DFT results

HISS gives the (311) surface plane of ceria (CeO2) (9.8 Å film) an IP of 6.65 eV. Experimentally, CeO2 (Fm-3m) has an ionisation energy of 7.55 eV (film, (111) face, photoelectron spectroscopy).